Computed values

When intermetallic In2Sn7 in P-31m is calculated with DFT-PBEsol, the formation energy is -0.01 eV atom⁻¹.
We ran DFT (LDA) on CeFe2In3 in P6/mmm (remark: doubtful: it includes the strain energy of another functional's geometry) and found that its formation energy is 0.08 eV atom⁻¹.
When Y4AsP2Se in P2/m is calculated with DFT-r2SCAN, the formation energy is -1.99 eV atom⁻¹.
We ran DFT-PBEsol on intermetallic LiHfPd2 in Fm-3m and found that its formation energy is -0.60 eV atom⁻¹.
When intermetallic Be5Fe in F-43m (ferromagnetic) is calculated with RPA@PBEsol (remark: doubtful: it includes the strain energy of another functional's geometry), the formation energy is -0.07 eV atom⁻¹.
We ran DFT (LDA) on NaTlGeF6 in F-43m and found that its formation energy is -2.61 eV atom⁻¹.
We ran MACE-MPA-0 (machine-learned potential) on Cd3N in P-6m2 and found that its formation energy is 0.43 eV atom⁻¹.
We ran MS0 on Mg2Cd5Se2Te5 in R3m (remark: doubtful: it includes the strain energy of another functional's geometry) and found that its formation energy is -0.67 eV atom⁻¹.
When chromium silver mercury selenide (Cr4AgHgSe8) in F-43m is calculated with TPSS (remark: doubtful: it includes the strain energy of another functional's geometry), the formation energy is -0.45 eV atom⁻¹.
We ran SOGGA on VNiSi in Pnma and found that its formation energy is -0.69 eV atom⁻¹.
When zirconium chromium selenide (ZrCrSe4) in P2/m is calculated with DFT-HSE06 (remark: doubtful: it includes the strain energy of another functional's geometry), the formation energy is -1.02 eV atom⁻¹.
We ran optPBE-vdW on Sn2GeTe6 in R-3 and found that its formation energy is -0.07 eV atom⁻¹.
In the lab, PtGe (Pnma) shows a formation enthalpy of -90.79 kJ/mol (direct synthesis calorimetry). When platinum germanide (PtGe) in P63/mmc is calculated with DFT-PBEsol, the formation energy is -0.46 eV atom⁻¹.
When Al5GaNP3As2 in Pm is calculated with DFT-PBEsol, the formation energy is -0.47 eV atom⁻¹.
We ran LAK on intermetallic Rb2CdPb in Cmcm (remark: doubtful: it includes the strain energy of another functional's geometry) and found that its formation energy is -0.29 eV atom⁻¹.
When intermetallic MgIrLi2 in P4/mmm is calculated with DFT-r2SCAN, the formation energy is -0.06 eV atom⁻¹.
When cesium indium fluoride (Cs3InF4) in R3m is calculated with DFT-HSE06, the formation energy is -2.50 eV atom⁻¹.
When hafnium zirconium nitride (Hf2Zr3N5) in I4/mmm is calculated with SevenNet-0 (machine-learned potential), the formation energy is -1.74 eV atom⁻¹.
When Ag2CdGeS3Te in Cm is calculated with MACE-MPA-0 (machine-learned potential), the formation energy is -0.29 eV atom⁻¹.
When strontium copper tin germanide (Sr2Cu2SnGe3) in Amm2 is calculated with DFT-HSE06 (remark: doubtful: it includes the strain energy of another functional's geometry), the formation energy is -0.40 eV atom⁻¹.
When intermetallic Au2InBi in Pmmm is calculated with DFT-PBEsol, the formation energy is -0.05 eV atom⁻¹.
We ran MACE-MPA-0 (machine-learned potential) on Co3NiCu2 in Amm2 and found that its formation energy is 0.11 eV atom⁻¹.
When molybdenum manganese gallium carbide (MoMnGaC) in P-3m1 is calculated with DFT (LDA) (remark: doubtful: it includes the strain energy of another functional's geometry), the formation energy is -0.15 eV atom⁻¹.
When plutonium cobalt carbide (PuCo3C) in Pm-3m is calculated with DFT (LDA), the formation energy is -0.06 eV atom⁻¹.
When vanadium titanium tantalum carbide (VTiTaC3) in Imm2 is calculated with DFT-r2SCAN, the formation energy is -0.80 eV atom⁻¹.
We ran DFT-r2SCAN on Ga2AlNSb2 in P3m1 and found that its formation energy is 0.08 eV atom⁻¹.
We ran r2SCAN+rVV10+SOC on intermetallic SrAu3Ga in P4/nmm (remark: doubtful: it includes the strain energy of another functional's geometry) and found that its formation energy is -0.58 eV atom⁻¹.
When RbLiWO4 in P31c is calculated with DFT-PBEsol, the formation energy is -2.26 eV atom⁻¹.
When In2AlSb2As in Cm is calculated with PET-MAD-S 1.6 (machine-learned potential), the formation energy is -0.30 eV atom⁻¹.
We ran MACE-MPA-0 (machine-learned potential) on intermetallic IrCu6 in R-3m and found that its formation energy is 0.11 eV atom⁻¹.
When La4GeAsSe2 in P2/m is calculated with DFT-PBEsol, the formation energy is -1.65 eV atom⁻¹.
We ran DFT-PBEsol on yttrium titanium oxide (Y4Ti3O12) in R-3 and found that its formation energy is -3.45 eV atom⁻¹.